According to SevenNet-0 (machine-learned potential), GaAlO3 [R3] has a shear modulus (Hill average) of 95.81 GPa, a Young's modulus (Hill average) of 243.9 GPa, an elastic constant C11 of 374.3 GPa, an elastic constant C12 of 150.2 GPa, an elastic constant C13 of 77.52 GPa and an elastic constant C33 of 284.7 GPa.
According to PET-OMat-S (machine-learned potential), monoclinic Nb3Al8 [C2/m, no. 12] has a shear modulus (Hill average) of 86.93 GPa and a Young's modulus (Hill average) of 211.9 GPa.
According to DFT (PBEsol), orthorhombic HgZn3S2Se2 [Amm2, no. 38] has a shear modulus (Hill average) of 24.90 GPa and a Young's modulus (Hill average) of 66.42 GPa.
At the DFT (LDA) level, Hg2SeS [P-4m2] (remark: doubtful) shows a shear modulus (Hill average) of 13.38 GPa, a Young's modulus (Hill average) of 37.45 GPa, a Poisson's ratio (Hill average) of 0.399, a longitudinal speed of sound in a polycrystal of 3.151 km/s, a transverse speed of sound in a polycrystal of 1.291 km/s and an elastic Debye temperature of 145.9 K.
According to PET-OMat-S (machine-learned potential), rock salt barium monoselenide [Fm-3m, no. 225] has a shear modulus (Hill average) of 20.70 GPa, a Young's modulus (Hill average) of 51.95 GPa, an elastic constant C11 of 78.62 GPa, an elastic constant C12 of 13.63 GPa, an elastic constant C44 of 15.18 GPa and a Poisson's ratio (Hill average) of 0.255.
According to PET-OMat-S (machine-learned potential), cubic ordered Mg0.25Zn0.75O [Pm-3m, no. 221] has a shear modulus (Hill average) of 71.05 GPa, a Young's modulus (Hill average) of 185.2 GPa, an energy of mixing from MgO and ZnO in the Fm-3m structure of -5.501 meV/atom, a Poisson's ratio (Hill average) of 0.304, a longitudinal speed of sound in a polycrystal of 6.561 km/s and a transverse speed of sound in a polycrystal of 3.484 km/s.
According to DFT (PBE), Ge2N2O [Cmc21] has a shear modulus (Hill average) of 59.38 GPa, a Young's modulus (Hill average) of 142.8 GPa, a Poisson's ratio (Hill average) of 0.203, a longitudinal speed of sound in a polycrystal of 6.015 km/s, a transverse speed of sound in a polycrystal of 3.674 km/s and an elastic Debye temperature of 497.8 K.
According to DFT (PBE), MgSiO3 [C2/m] has a shear modulus (Hill average) of 59.97 GPa, a Young's modulus (Hill average) of 159.7 GPa, a Poisson's ratio (Hill average) of 0.332, a longitudinal speed of sound in a polycrystal of 8.206 km/s and a transverse speed of sound in a polycrystal of 4.117 km/s. As measured, MgSiO3 (Pnma) has a shear modulus of 172.9 GPa (polycrystal, Brillouin scattering). As measured, MgSiO3 (bridgmanite, Pnma) has a longitudinal speed of sound of 10.94 km/s. As measured, MgSiO3 (enstatite, Pbca) has a Poisson's ratio of 0.22. As measured, MgSiO3 (perovskite, Pnma) has a transverse speed of sound of 6.69 km/s (298 K). As measured, MgSiO3 (phase not stated) has a Young's modulus of 90 GPa (ceramic).
According to PET-OMAD-S+D3(BJ) (machine-learned potential), SiGe5N8 [I-4] has a shear modulus (Hill average) of 102.1 GPa, a Young's modulus (Hill average) of 262.6 GPa, a highest zone-centre vibration of the computed cell of 879.4 cm⁻¹, an energy of mixing from Si3N4 and Ge3N4 in the I-43d structure of 3.210 meV/atom, a Poisson's ratio (Hill average) of 0.286 and a Vickers hardness (empirical estimate) of 15.42 GPa.
According to PET-OMAD-S (machine-learned potential), orthorhombic ordered Hf0.6Ti0.4N [Immm, no. 71] has a shear modulus (Hill average) of 156.9 GPa, a Young's modulus (Hill average) of 393.8 GPa and a Poisson's ratio (Hill average) of 0.255.
According to PET-OMat-S (machine-learned potential), trigonal CdMnTe2 [P-3m1, no. 164] has a shear modulus (Hill average) of 10.30 GPa, a Young's modulus (Hill average) of 28.80 GPa, an elastic constant C11 of 64.91 GPa, an elastic constant C12 of 38.39 GPa, an elastic constant C13 of 37.82 GPa and an elastic constant C33 of 69.12 GPa.
At the PET-OMat-S (machine-learned potential) level, La2Pd4Zn3Ge3 [P6/mmm] shows a shear modulus (Hill average) of 35.16 GPa, a Young's modulus (Hill average) of 93.37 GPa, an elastic constant C11 of 141.8 GPa, an elastic constant C12 of 61.45 GPa, an elastic constant C13 of 64.85 GPa and an elastic constant C33 of 146.9 GPa.